Calculated properties

r2SCAN+SOC predicts that the V-Au compound V₂Au (space group C2/m, #12) (under uniaxial strain of -2.4% in the [001] direction) has a mean atomic volume of 14 Å^3/atom.
PBEsol+D3 gives SiBr3 (space group R-3) a computed minimum direct band gap of 4.112 eV.
SevenNet-0 (machine-learned potential) gives Ta₅MoCN₅ (space group P3m1, #156) an elastic stiffness c44 of 98.10 GPa, an isotropic Poisson ratio (VRH) of 0.323, a polycrystalline P-wave velocity of 5.936 km/s, a transverse acoustic velocity vT in polycrystalline form of 3.038 km/s and a θD from the mean sound velocity of 456.5 K.
HSE06 hybrid DFT gives the Rh-Cu-Ga compound RhCu₂Ga (space group P4/mmm, #123) (under uniaxial strain of +3% in the [110] direction) a DOS near EF (about ±0.2 eV) of 0.175 states/eV per atom, a mean Fermi speed of 8.235 10⁵ m/s, an E(ε) − E(0) of 8.306 meV per atom and a tension-positive uniaxial stress of 6.627 GPa.
evGW@r2SCAN gives ordered Mg₀.₇₅Zn₀.₂₅O (space group Cmmm, #65) (+2% biaxial (001) strain at constant perpendicular cell length) a computed electronic band gap of 6.4 eV.
r2SCAN meta-GGA predicts that CsKCd2OSe2 (space group Cm) has a mean atomic volume of 28 Å^3/atom.
DFT (PBEsol) gives Ca2SnSe3 (space group P-3m1) (remark: without LO-TO splitting) a highest-frequency Γ mode without LO–TO splitting of 246 cm⁻¹.
SevenNet-0 (machine-learned potential) predicts that magnesium indium silicide (Mg₉InSi₂) (space group P4/mmm, #123) has a bulk modulus B of 40 GPa.
TM gives MgB₂SiO₆ (space group R3̄, #148) a formation energy of -2.7 eV per atom.
revPBE0 predicts that CdB₂TiO₆ (space group R3̄, #148) has a lowest q = 0 optical phonon frequency ν_opt (minus sign if imaginary) of 134.5 cm⁻¹.
r2SCAN meta-GGA predicts that 2H-CuAlO₂ (under uniaxial strain of -1.5% in the [11̄00] direction) has a unit-cell edge length a of 2.813 Å, a lattice parameter c of 11.34 Å, a density ρ of 5.189 g/cc, a mean NN distance of 1.871 Å, a d_min(Al–first shell) of 1.885 Å and a longest center-to-vertex distance in the Al coordination polyhedron of 1.903 Å. Measurements on unstrained CuAlO2 (P63/mmc) find a = 2.863, c = 11.314 Å. Measurements on unstrained CuAlO2 (rhombohedral, R-3m) find a density of 5.104 g/cm³ (X-ray).
r2SCAN+SOC gives Rb₅HBr₃F (space group Cm, #8) a hole eff. mass (directional harmonic avg.) of 7.658 mₑ.
DFT (PBEsol) gives Hf3TiSn2 (space group Fmm2) (on the lattice of Hf3TiGe2) (remark: without LO-TO splitting) a highest-frequency Γ mode without LO–TO splitting of 350 cm⁻¹.
sX-LDA predicts that YSc2InN4 (space group Cmmm) (+1% biaxial strain in the (001) plane, other dimensions held) has a computed electronic band gap of 1.6 eV.
SG4 predicts that the Au-Sn-Bi compound Au₂SnBi₂ (space group P2₁/m, #11) has a formation energy of 0.0 eV per atom.
vdW-DF3-opt2 predicts that the Ti-Ir-Rh-Cd compound TiIrRhCd (space group F4̄3m, #216) has a mean atomic volume of 15 Å^3/atom.
DFT (PBEsol) gives rubidium rhenium chloride (RbReCl₆) (space group R3̄, #148) a DOS near EF (about ±0.2 eV) of 0.566 states/eV per atom, a spin polarization ratio near the Fermi energy of 99.97 %, an arithmetic mean of the Voigt and Reuss shear moduli of 5.25 GPa, a modulus of elasticity (Hill average) of 13.65 GPa, an elastic stiffness c11 of 16.47 GPa and an elastic stiffness c12 of 7.65 GPa.
PBEsol+SOC gives K₃MgCoBiO₆ (space group C2, #5) a largest on-site spin moment of 2.579 μ_B and a maximum on-site orbital magnetic moment (absolute value) of 0.257 μ_B.
HSE06 hybrid DFT predicts that the Sc-Pt-Pd compound ScPtPd₂ (space group P4/mmm, #123) (at a pressure of 10 GPa) (remark: without LO-TO splitting) has a highest-frequency Γ mode without LO–TO splitting of 236 cm⁻¹.
r2SCAN meta-GGA predicts that KIrS2 (space group P-3m1) (remark: without LO-TO splitting) has a highest-frequency Γ mode without LO–TO splitting of 347 cm⁻¹.
r2SCAN+D4 predicts that ordered Cd₀.₄Zn₀.₆S₀.₄Te₀.₆ (space group R3m, #160) has a mean atomic volume of 27 Å^3/atom.
PET-OMAD-S (machine-learned potential) predicts that HfTaTiSi6 (space group P2) has a formation energy of -0.6 eV per atom.
HSE06 hybrid DFT predicts that Ca2Co2BSi (space group Immm) (-3% biaxial strain in the (100) plane, other dimensions held) has a lowest q = 0 optical phonon frequency ν_opt (minus sign if imaginary) of 109.6 cm⁻¹.
B3LYP predicts that magnesium cadmium zinc sulfide (MgCd₂Zn₃S₆) (space group P3m1, #156) has a computed electronic band gap of 2.8 eV.